Calculated properties

N-niobium(V) oxide (C2/m, No. 12) (-2% biaxial strain in the (001) plane) was studied in GGA-PBEsol, where its atomic volume equals 13.6 Å3/atom. When unstrained Nb2O5 (C2/c) is measured, the volume is 11.91 Å³/atom (diffraction).
Ba₃Sr₂CaPd₃Ag₃ (C2, No. 5) (-2% biaxial strain in the (100) plane) was studied in MACE-MPA-0 (machine-learned potential), where its atomic volume equals 30.6 Å3/atom.